Computed values

Formula & Symmetry & Case & Method & Volume [Å^3/atom] & experiment \\
\hline
trigonal ordered Ga₂.₅Al₀.₅BN₄ & P3m1 & under 3 GPa pressure & MACE-MPA-0 (machine-learned potential) & 10 & - \\
hexagonal lutetium monotelluride (LuTe) & P6₃/mmc & - & MACE-MPA-0 (machine-learned potential) & 28 & LuTe (Fm-3m): volume = 26.48 Å³/atom (diffraction) \\